DFT results

PBE+D3(BJ) run on monoclinic NbW3S7Se [Cm, #8], +1% strain applied along the [100] axis finished: V/N = 18 Å3/atom
DFT (PBEsol) run on tetragonal carborundum (SiC) [I-4m2, #119], +2% (001) biaxial strain finished: lattice parameter a = 3.018 Å, c-axis length = 23.66 Å, D_calc = 3.089 g/cm^3, average nearest-neighbor distance = 1.826 Å, minimum distance from C to its nearest neighbors = 1.735 Å, longest C–X distance (X = first-shell neighbor) = 1.875 Å; vs expt.: unstrained SiC (α (hexagonal), P63mc): density = 3.21 g/cm³
PBE0@PBE run on monoclinic ordered In0.5Ga0.5P [Cm, #8], +1% (001) biaxial strain finished: calculated direct gap E_g,dir = 2.336 eV; vs expt.: unstrained In0.5Ga0.5P (alloy, F-43m): band gap = 1.9 eV (295 K)
PBE+U run on tetragonal Rb2NaFeF5 [P4/mbm, #127] finished: maximum site-projected spin moment = 3.770 μB
MACE-MPA-0 (machine-learned potential) run on α-LiH2N [I-4, #82], pressure: 6 GPa finished: V/N = 7 Å3/atom; vs expt.: LiH2N (I-4) at ambient pressure: volume = 8.13 Å³/atom (diffraction)
DFT (PBEsol) run on wurtzite MgO [P63mc], +4.5% shear strain between [11-20] and [1-100] finished: energy difference ΔE with respect to the unstrained lattice = 3.428 meV/atom, τ_shear = 2.021 GPa
DFT (r2SCAN) run on rhombohedral SrV4O11 [R-3m, #166] finished: maximum site-projected spin moment = 0.000 μB
DFT (PBE) run on orthorhombic MnFe2Ni9 [Cmmm, #65], -1.5% (100) biaxial strain finished: calculated electronic band gap = 0.0 eV
PET-MAD-S 1.6 (machine-learned potential) run on monoclinic In2AlNSb2 [C2/m, #12] finished: Hill-averaged shear modulus G_H = 10.50 GPa, Young's modulus (Voigt–Reuss–Hill average) = 29.05 GPa, Poisson's ratio ν_H in the Hill approximation = 0.383, longitudinal acoustic velocity (polycrystalline average) = 3.097 km/s, S-wave velocity of the polycrystalline material = 1.349 km/s, Debye temperature from elastic wave velocities = 155.9 K
PET-MAD-S 1.6 (machine-learned potential) run on Ba3Si6N2O12 [P-3] finished: V/N = 14 Å3/atom
HSE06@PBE run on Sn3Si3N8 [Pm], +2.4% biaxial strain in the (010) plane, other dimensions held finished: calculated electronic band gap = 2.4 eV
DFT (PBE) run on cubic Si3As4 [P-43m, #215], keeping the Ge3As4 lattice finished: harmonic mean of the directional hole effective masses = 0.362 m₀, Hill-averaged shear modulus G_H = 31.20 GPa, Young's modulus (Voigt–Reuss–Hill average) = 74.10 GPa, C11 = 73.21 GPa, C12 = 22.66 GPa